Computed values

According to GGA-PBEsol, orthorhombic nickel germanide has a mean atomic volume of 13.1 Å^3/atom. As measured, NiGe (Pnma) has a volume of 13.40 Å³/atom (diffraction).